Calculated properties

| formula | space group | system | theory | remark | VBM depth below vacuum [eV] | experiment |
|---|---|---|---|---|---|---|
| (11-20)-oriented delafossite CuScO2 surface | R-3m, rhombohedral | thickness t = 8.0 Å | r²SCAN | - | 4.2 | - |
| (010)-oriented ordered Mg0.5Cd0.5S surface | Pmmn, orthorhombic | thickness t = 13.2 Å | WC | - | 5.2 | - |
| Pb2O3 (lead sesquioxide) | R-3, rhombohedral | (11-20) slab, thickness t = 5.8 Å | r²SCAN | - | 6.0 | - |
| SrZrO3 (strontium zirconate) | C2/c, monoclinic | (010) slab, thickness t = 10.0 Å | PBEsol | - | 4.6 | - |
| (11-20)-oriented ordered In0.5Al0.5As0.5Sb0.5 surface | R3m, rhombohedral | thickness t = 10.8 Å | PBEsol | - | 4.8 | - |
| InSbSe | Cm, monoclinic | isolated sheet, 2 monolayers | PBEsol+D3(BJ) | doubtful | 4.6 | - |
| (010)-oriented Zn2Ca3As4 surface | C2/m, monoclinic | thickness t = 4.1 Å | HSE06 | - | 4.1 | - |
| (100)-oriented ordered Rb0.5Li0.5Br surface | Immm, orthorhombic | thickness t = 10.7 Å | PBEsol+D3(BJ) | - | 5.9 | - |
| (11-20)-oriented ordered MgSe0.5Te0.5 surface | R3m, rhombohedral | thickness t = 19.7 Å | TASK | - | 6.1 | - |
| MgY2CoO6 | R-3 | (11-20) surface, 5.4 Å film | HSE06 | - | 7.1 | - |
| (100)-oriented GaIn2P2Sb surface | I-4m2, tetragonal | thickness t = 8.4 Å | r2SCAN+rVV10 | - | 4.7 | - |
| (001)-oriented B-tantalum pentoxide surface | C2/c, monoclinic | thickness t = 8.1 Å | r2SCAN-L | - | 8.3 | - |
| GaRhSe3 | - | isolated sheet | SCAN | - | 5.8 | - |
| (100)-oriented CaBaAsF surface | P4/nmm, tetragonal | thickness t = 9.4 Å | PBEsol | - | 3.0 | - |
| (100)-oriented SnCs2Cl3Br surface | I4mm, tetragonal | thickness t = 13.7 Å | mBEEF | - | 4.8 | - |
| (11-20)-oriented ordered Ga0.75Al0.25P0.25As0.75 surface | P3m1, trigonal | thickness t = 5.9 Å | r²SCAN | - | 5.7 | - |
| (11-20)-oriented Ge3SeTe2 surface | P3m1, trigonal | thickness t = 6.1 Å | PBEsol | - | 4.8 | - |
| ordered Sn0.5Ge0.5SSe | P21/m, monoclinic | isolated sheet, 4 monolayers | HISS | - | 6.6 | - |
| Y4N2S2Se | C2/m | (010) surface, 7.6 Å film | AM05 | - | 4.1 | - |
| (010)-oriented ZnSr2GeN surface | P21/m, monoclinic | thickness t = 7.5 Å | HISS | - | 2.7 | - |
| (010)-oriented BiLuO4 surface | C2/c, monoclinic | thickness t = 10.9 Å | TM | - | 7.1 | - |
| (010)-oriented CaKBrI2 surface | P21/m, monoclinic | thickness t = 6.9 Å | LDA | - | 5.9 | - |
| SnGeO4 | Pmmm | (100) surface, 7.6 Å film | HSE06 | - | 7.6 | - |
| rhombohedral tungsten disulfide | - | isolated sheet, 3 monolayers | TASK | doubtful | 5.3 | WS2 (R3m): ionisation energy = 5.74 eV (film, 1 layer) |
| (11-20)-oriented Ga4BAs4Sb surface | R3m, rhombohedral | thickness t = 7.9 Å | HISS | - | 5.5 | - |
| (11-20)-oriented InCdPS surface | R3m, rhombohedral | thickness t = 4.1 Å | PBEsol | - | 5.7 | - |
| (100)-oriented AuRbSeS2 surface | C2/c, monoclinic | thickness t = 12.1 Å | r²SCAN | - | 5.0 | - |
| (010)-oriented Pb3S2Te surface | C2/c, monoclinic | thickness t = 13.0 Å | BLYP | - | 4.5 | - |
| (100)-oriented RuRb2Cl4Br2 surface | I4/mmm, tetragonal | thickness t = 14.2 Å | HSE06 | - | 7.0 | - |
| (11-20)-oriented CsO3Br surface | R3m, rhombohedral | thickness t = 6.4 Å | PBEsol | - | 6.5 | - |
| (010)-oriented AlGa3Sc2N6 surface | Cmmm, orthorhombic | thickness t = 6.4 Å | HSE06 | - | 4.2 | - |
| (10-10)-oriented Ba2NF surface | R-3m, rhombohedral | thickness t = 3.4 Å | r²SCAN | - | 1.5 | - |